DFT results

formula  symmetry  system  method  remark  result  measured
Bi2Sb2S3Te2Se  Cm  -  PBE+D3(BJ)  -  CBM effective mass 0.16 m0  -
Ge2IrNi (1 0 0) surface  Pmn21, orthorhombic  t_film = 5.4 Å  GGA-PBEsol  -  γ_surf 1.8 J/m2  -
Ga2In2S2SeTe  P31m, trigonal  neutral antisite Te on the In sublattice (next to 1 In, 2 Se and 1 Te), simulation box of 24 atoms  PBE+D3(BJ)  -  avg. 1NN radial relaxation around the defect (+ outward, − inward) 0.094 Å; maximum atomic displacement in the host lattice 1.098 Å  -
CdHgS2 (1 0 0) surface  Pca21, orthorhombic  t_film = 3.6 Å  GGA-PBE  -  IP 5.5 eV  -
pyrite-type PdSe2 (1 0 0) surface  -  t_film = 15.8 Å  r²SCAN  -  work function 5.0 eV  PdSe2 (puckered pentagonal layered, Pbca): work function = 4.88 eV (film, 20 layers, Kelvin probe force microscopy)
Na2O3Te  P-3, trigonal  -  r²SCAN  -  hole effective mass m_h* harmonically averaged over directions 2.892 m0  -
S4SeZn5  Imm2, orthorhombic  -  GGA-PBE  -  hole effective mass m_h* harmonically averaged over directions 0.400 m0  -
SnSiO4  Cmmm  N substituting for O (4-fold site), 12.5% N  PBEsol+D3(BJ)  -  M_tot per cell 1 μB; largest local spin magnetic moment μ_spin 0.315 μB  -
orthorhombic N2SiZn (1 0 0) surface  -  t_film = 10.5 Å  r²SCAN  -  conduction band minimum below the vacuum level 3.2 eV  -
Cd3SSe3Zn  R3m, rhombohedral  neutral Zn vacancy, 32-atom simulation cell, with respect to the elemental phases  PET-OMat-S (machine-learned potential)  -  defect formation energy 3.4 eV  -
HfPtS4  P2/m  sheet, 3 layers  PBE+D3(BJ)  doubtful: the cells may differ in a second way, such as a distortion that only some of them made, so their differences needn't come from the stated change  CBM effective mass 0.43 m0  -
CoAgIr  Imm2  -  GGA-PBEsol  -  calculated band gap E_g 0.0 eV  -
Au (1 1 1) surface  Im-3m, cubic  t_film = 17.8 Å  GGA-PBEsol  -  γ_surf 1.2 J/m2  Au (Fm-3m): mean surface energy = 1.39 J/m² (at the melting point)
Cl8Cs4HgZn  Pm, monoclinic  -  GGA-PBEsol  -  mean bond length at the Hg site for 4-fold coordination 2.494 Å; mean bond length at the Zn site for 4-fold coordination 2.263 Å  -
AgSeTl (0 1 0) surface  Pnma, orthorhombic  t_film = 4.6 Å  LDA  -  conduction band minimum below the vacuum level 3.4 eV  -
Cl6Cs2Pd  Fm-3m, cubic  -  LDA  doubtful  hole effective mass m_h* harmonically averaged over directions 1.482 m0  -